HSE gives Re2CoSn3 (Cmmm) an E_f of 0.32 eV per atom.

r²SCAN predicts that AgMg₄Rh (#123) has an electronic DOS in a window of about ±0.2 eV centered on the Fermi energy of 0.267 states/eV per atom, a Drude plasma energy ħω_p averaged over directions of 5.904 eV, an unscreened plasma energy in the basal plane of 6.161 eV, a c-axis unscreened plasma energy of 5.351 eV, a ρ0λ averaged over transport directions of 14.17 10⁻¹⁶ Ω m² and a basal-plane ρλ of 13.09 10⁻¹⁶ Ω m².

HSEsol gives Ca2TeCl2 (P-3m1) a calculated band-gap energy of 3.51 eV.

HSE gives AlGaY (#187) (constrained to the YAlSi lattice) an electronic DOS in a window of about ±0.2 eV centered on the Fermi energy of 0.375 states/eV per atom and an average Fermi velocity of 6.846 10⁵ m/s.

r²SCAN gives FeSi (#166) a bulk modulus of 271 GPa. Experiment gives FeSi (phase not stated) a bulk modulus of 172 GPa (isothermal, K' fixed at 4.0, P-V-T X-ray diffraction).

HSEsol gives Rh (Fm-3m) a calculated band-gap energy of 0.00 eV. In experiments on it, the band gap is 0 eV (a metal, no gap).

rVV10 gives GeIn₂O₆Zn (#164) a lowest optical phonon frequency at Γ (imaginary shown as negative) of 14.57 cm^-1.

HSE06+D3(BJ) gives AlGaTe₃ (#36) a lowest optical phonon frequency at Γ (imaginary shown as negative) of 40.69 cm^-1.